Simulation summary

[SOGGA] Cu₃Sn [No. 194], As_Cu, site fraction 1/18: density of electronic states g(E) within roughly 0.4 eV on either side of the Fermi level = 0.286 states/eV per atom
[HSE06] Rh7Ni2 [P-31m], Pt substituting for Ni, 1 in 6: density of electronic states g(E) within roughly 0.4 eV on either side of the Fermi level = 0.752 states/eV per atom, DOS spin polarization near EF = 5.47 %, maximum local spin moment = 1.378 Bohr magnetons
[PET-OMat-S (machine-learned potential)] C54-TiSi₂: mean atomic volume = 14.1 A^3/atom [lab value: volume 14.14 Å³/atom (diffraction)]
[PBEsol] Nb2Ru3Al [P4/mmm]: B0 = 244 GPa
[r2SCAN] LaPtAs [No. 187], (11-20) face, slab thickness = 6.5 Å: mean NN distance = 2.685 angstrom, z_max − z_min of the slab's atomic positions = 4.658 angstrom, separation of the closest pair of atoms = 2.472 angstrom
[HSE06] GdLuO₃ [No. 62], (001) face, slab thickness = 8.4 Å: calculated energy band gap = 4.39 eV
[r2SCAN] ordered Cd₀.₈Zn₀.₂Te [No. 82], (100) face, slab thickness = 10.1 Å: calculated energy band gap = 1.39 eV [lab value: bulk Cd0.8Zn0.2Te (alloy, F-43m): band gap 1.57 eV (300 K, optical transmission cut-on)]
[HISS] Sr2YRh4Sb3 [P-4m2], neutral Sr vacancy, 30-atom cell (remark: doubtful: the average over energy may be far from the value at the Fermi level itself, and can even change the other way): density of electronic states g(E) within roughly 0.4 eV on either side of the Fermi level = 0.448 states/eV per atom
[PBEsol] Rb₂CdZn₂S₄ [No. 12], Cd_Zn⁰, 36-atom supercell, referenced to the pure elements: formation energy = 0.45 eV
[r2SCAN] GeSi₃C₃Sn [No. 6], Sb_Sn, site fraction 1/4: energy of substitution = 1.27 eV
[r2SCAN] TaNb2Si6 [C222]: mean atomic volume = 14.5 A^3/atom
[PBEsol] CoNi₂CuAl₄ [No. 166], Ag_Ni, site fraction 1/8: density of electronic states g(E) within roughly 0.4 eV on either side of the Fermi level = 0.387 states/eV per atom